Calculations on ordered ZnTe<sub>0.5</sub>Se<sub>0.5</sub> (space group P-4m2) with PET-MAD-S 1.6 (machine-learned potential) yield an average volume per atom of 25.6 Å^3/atom.
Calculations on Pt<sub>3</sub>Mn<sub>6</sub>WMo<sub>2</sub> (space group C2/m) with SOGGA11 yield a theoretical bandgap of 0.00 eV.
With DFT (PBEsol), we obtain for CrS<sub>2</sub> (chromium disulfide) (space group Pa-3) a DOS near E<sub>F</sub> (about ±0.4 eV) of 0.319 states/eV per atom, a near-E<sub>F</sub> spin polarization of -80.35 % and a largest local spin magnetic moment μ<sub>spin</sub> of 2.183 Bohr magnetons.
With MACE-MPA-0 (machine-learned potential), we obtain for InCuCdMgSe<sub>4</sub> (space group Cm) an average volume per atom of 27.0 Å^3/atom.
With HLE16, we obtain for VTaZnO<sub>6</sub> (space group P1) (remark: doubtful) a direction-averaged hole mass m<sub>h</sub> (harmonic mean) of 5.963 m₀.
With r²SCAN+rVV10, we obtain for BaAl<sub>2</sub>Si<sub>2</sub>O<sub>8</sub> (barium aluminosilicate) (space group P-3) a theoretical smallest valence-to-conduction band gap at the same k-point of 5.596 eV.
With hybrid DFT (HSE06), we obtain for CdNi<sub>2</sub>Ca (space group R-3m) (fixed BaNi<sub>2</sub>Cd cell) a lowest zone-center optical phonon frequency (negative if imaginary) of 70.04 cm-1.
Calculations on Zn<sub>2</sub>CdMgSe<sub>4</sub> (space group R3m) with DFT (r2SCAN) yield a lowest zone-center optical phonon frequency (negative if imaginary) of 33.07 cm-1, a ⟨ε<sub>∞</sub>⟩ of 5.846 and a mean long-wavelength refractive index of 2.418.
Calculations on CuAu<sub>2</sub>Pt<sub>3</sub> (space group P-3m1) with hybrid DFT (HSE06) yield a lowest zone-center optical phonon frequency (negative if imaginary) of 30.46 cm-1.
Calculations on SnSi3CGe3 (space group P3m1) with SevenNet-0 (machine-learned potential) (remark: without LO-TO splitting) yield a highest-frequency Γ mode without LO–TO splitting of 645 cm-1.
Calculations on Pb<sub>4</sub>SSe<sub>2</sub>Te (space group R3m) (-1.5% equibiaxial strain in (11-20)) with MS1 yield a theoretical smallest valence-to-conduction band gap at the same k-point of 0.531 eV.
With DFT (r2SCAN), we obtain for In<sub>4</sub>GaAsN<sub>4</sub> (space group Cm) a volumetric mass density of 6.585 g/cm³, an average nearest-neighbour interatomic distance of 2.134 Å, an a-axis length of 18.98 Å, a lattice parameter b of 3.546 Å, a cell length c of 5.112 Å and a ∠(a, c) of the conventional cell of 104.7 degrees.
Calculations on HgNa<sub>2</sub>Br<sub>3</sub>Cl (space group Cm) with DFT (PBEsol) (remark: doubtful) yield a direction-averaged hole mass m<sub>h</sub> (harmonic mean) of 1.110 m₀.
Calculations on BaIr2Pd (space group R3m) with DFT (r2SCAN) yield a DOS near E<sub>F</sub> (about ±0.2 eV) of 1.019 states/eV per atom and a ⟨v<sub>F</sub>⟩ of 2.445 10⁵ m/s.
Calculations on SnGe12Si3 (space group P3m1) with HISS yield a theoretical bandgap of 0.55 eV.
Calculations on SnAuAgLi<sub>2</sub>S<sub>4</sub> (space group I222) with B1WC yield a theoretical bandgap of 1.85 eV.
With MACE-MPA-0 (machine-learned potential), we obtain for CdHg2In3Sb3O3 (space group Cm) a Hill shear modulus of 9.37 GPa, a Young's modulus (Voigt–Reuss–Hill average) of 24.76 GPa, a ν<sub>H</sub> of 0.322, a polycrystalline longitudinal sound velocity of 2.470 km/s, a polycrystalline shear wave velocity of 1.267 km/s and a Debye temperature from elastic wave velocities of 135.7 K.
Calculations on CoFBr (space group P2<sub>1</sub>/m) with DFT-LDA yield a largest local spin magnetic moment μ<sub>spin</sub> of 2.571 Bohr magnetons.
With MS1, we obtain for Ge<sub>4</sub>SSe<sub>2</sub>Te (space group Cmmm) (remark: doubtful: it includes the strain energy of another functional's geometry) a ΔH<sub>f</sub> of -0.10 eV per atom.
With LAK, we obtain for InNiYSi<sub>2</sub> (space group I-4m2) a ΔH<sub>f</sub> of -0.30 eV per atom.
In the lab, unstrained PdSb2 (Pa-3) shows a volume of 22.45 Å³/atom (diffraction). With hybrid DFT (HSE06), we obtain for PdSb<sub>2</sub> (palladium diantimonide) (space group Pnnm) (under uniaxial strain of +1.2% in the [010] direction) an average volume per atom of 23.6 Å^3/atom.
With hybrid DFT (HSE06), we obtain for InIr<sub>2</sub>Ge (space group P4/mmm) a Debye temperature from elastic wave velocities of 242.1 K.
Calculations on Rb<sub>2</sub>TeCl<sub>6</sub> (rubidium hexachlorotellurate) (space group I4/m) with DFT (r2SCAN) yield a max. Γ phonon freq. (computed cell) of 289.2 cm-1.
Calculations on ordered AlAs<sub>0.2</sub>Sb<sub>0.8</sub> (space group I-4m2) with PET-MAD-S 1.6 (machine-learned potential) yield a Hill shear modulus of 29.79 GPa, a Young's modulus (Voigt–Reuss–Hill average) of 75.39 GPa, a second-order elastic constant C<sub>11</sub> of 97.38 GPa, a second-order elastic constant C<sub>12</sub> of 21.77 GPa, a second-order elastic constant C<sub>13</sub> of 40.58 GPa and a second-order elastic constant C<sub>33</sub> of 81.58 GPa.
As measured, LaTaO4 (monoclinic P21/c) has an electronic permittivity of 4.63 (ceramic, 300 K, infrared reflectivity fit). Calculations on LaTaO<sub>4</sub> (lanthanum tantalate) (space group I4<sub>1</sub>/a) with DFT (r2SCAN) yield a lowest zone-center optical phonon frequency (negative if imaginary) of 65.95 cm-1, a ⟨ε<sub>∞</sub>⟩ of 4.150, a mean long-wavelength refractive index of 2.037 and a double refraction (n<sub>e</sub> − n<sub>o</sub>) of -0.035.
Calculations on Al<sub>3</sub>Ir<sub>2</sub>Rh (space group P4/mmm) with DFT (PBEsol) yield a lowest zone-center optical phonon frequency (negative if imaginary) of 94.55 cm-1, a phonon resistivity ρ<sub>ph</sub> perpendicular to c at T = 300 K of 5.128 micro-ohm cm, a c-axis resistivity due to electron-phonon scattering at 300 K of 4.870 micro-ohm cm, an electron-phonon coupling parameter of 0.141 and a conduction-electron mean free path at 300 K of 73.87 nm.
With PET-MAD-S 1.6+D3(BJ) (machine-learned potential), we obtain for In7P3AsSb3 (space group R3m) a second-order elastic constant C<sub>44</sub> of 21.73 GPa, a ν<sub>H</sub> of 0.307, a H<sub>V</sub> (empirical estimate) of 3.653 GPa, a polycrystalline longitudinal sound velocity of 4.008 km/s, a polycrystalline shear wave velocity of 2.117 km/s and a Debye temperature from elastic wave velocities of 228.3 K.
Calculations on Si3Ge3N8 (space group R-3m) with hybrid DFT (HSE06) yield a theoretical bandgap of 4.03 eV.
Calculations on Al<sub>3</sub>CuIr<sub>4</sub> (space group P4/mmm) with optB86b-vdW yield a DOS near E<sub>F</sub> (about ±0.2 eV) of 0.353 states/eV per atom.
With hybrid DFT (HSE06), we obtain for La<sub>3</sub>P<sub>2</sub>O (space group Immm) a lowest zone-center optical phonon frequency (negative if imaginary) of -100.7 cm-1.
When BaTiO3 (R3m) is measured, the volume is 12.84 Å³/atom (diffraction). With rigid-ion Morse (force field), we obtain for BaTiO3 (space group R-3) an average volume per atom of 14.9 Å^3/atom.
Experiment gives unstrained PdMn (CuAuI type, P4/mmm) an ordered moment of 4.4 μB (for Mn, 298 K, neutron diffraction). Calculations on L10 PdMn (space group P4/mmm) (+1% equibiaxial strain in (001)) with r²SCAN+SOC yield a DOS near E<sub>F</sub> (about ±0.4 eV) of 0.322 states/eV per atom, a largest local spin magnetic moment μ<sub>spin</sub> of 4.147 Bohr magnetons and a largest magnitude of the atomic orbital moment μ<sub>L</sub> of 0.005 Bohr magnetons.